Formula & Space group & System & Method & Bulk modulus [GPa] & experiment \\
\hline
delafossite CuAlO2 & R-3m & - & DFT (r2SCAN) & 190 & bulk modulus 200 GPa (high-pressure X-ray diffraction) \\
Ga$_2$AlP$_3$ & #119 & - & DFT (PBEsol) & 86 & - \\
InGaBAs3 & Imm2 & - & DFT (PBEsol) & 77 & - \\
Fe$_3$Ag & #221 & - & MACE-MPA-0 (machine-learned potential) & 154 & - \\
HfNb$_2$CN$_2$ & #164 & - & DFT (PBEsol) & 298 & - \\
In$_2$NP & #160 & - & DFT (PBEsol) & 86 & - \\
D022 TiAl3 & I4/mmm & - & DFT (PBEsol) & 112 & bulk modulus 97 GPa (ultrasonic pulse echo) \\
cesium auride & #221 & at 1.5 GPa & DFT (PBEsol) & 23 & - \\
RuTaAl$_2$ & #139 & - & PET-OMAD-S (machine-learned potential) & 174 & - \\
Mo & Im-3m & - & DFT (PBEsol) & 281 & bulk modulus 261 GPa (bcc) \\
yttrium thiophosphate & #82 & - & PET-OMat-S+D3(BJ) (machine-learned potential) & 29 & - \\
yttrium tantalate & #141 & - & PET-OMAD-S (machine-learned potential) & 134 & - \\
Hf$_2$TiC$_3$ & #164 & - & PET-OMAD-S (machine-learned potential) & 230 & - \\
B2 MgSc & Pm-3m & - & DFT (PBEsol) & 52 & - \\
HgZnSeTe & R3m & - & Stillinger-Weber (force field) & 56 & - \\
AuCu3-type YSn$_3$ & #221 & - & DFT (r2SCAN) & 63 & - \\
Ag2CuRu & P3m1 & - & DFT (PBEsol) & 170 & - \\
NbCo2Cu & P4/mmm & - & DFT (PBEsol) & 221 & - \\
LaCu$_2$ & #191 & - & DFT (r2SCAN) & 72 & - \\
scheelite-type CaMoO4 & I41/a & - & DFT (PBEsol) & 82 & bulk modulus 80.5 GPa (single crystal, 298 K, Reuss value from single-crystal elastic constants) \\
hexagonal lanthanum oxysulfide & - & - & PET-OMAD-S (machine-learned potential) & 94 & - \\
ordered Sr$_{0.5}$Ca$_{0.5}$O & #123 & - & DFT (PBEsol) & 103 & - \\
B2 cobalt aluminide & #221 & - & DFT (PBEsol) & 194 & bulk modulus 162 GPa \\
TiInN$_2$ & #123 & 1 + 1 superlattice & PET-MAD-S 1.6 (machine-learned potential) & 217 & - \\